Computed values

crystal & symmetry & case & observed & theory & result \\
\hline
tetragonal Cu$_{2}$As & P4/nmm & - & a = 3.788, c = 5.942 Å (Cu2Sb type) & GGA-PBEsol & lattice parameter a 3.750 Å; length of lattice vector c 5.855 Å; crystal density 8.147 g/cm³; average nearest-neighbor distance 2.450 Å; closest atom–atom distance 2.410 Å \\
trigonal Al$_{2}$NP(11$\bar{2}$0) surface & P3m1 & 3.5 Å slab & - & HSE06 hybrid DFT & electron affinity 2.78 eV \\
perovskite BaSnO$_{3}$ & - & - & volume 13.87 Å³/atom (diffraction) & PW91 & volume 14.5 Å³ per atom \\
α-Cs3Sb2Cl9 & P321 & neutral Sb vacancy, 28-atom cell & - & GGA-PBE & average outward movement of the atoms coordinating the defect site 0.076 Å; largest displacement magnitude among host-lattice atoms 1.118 Å \\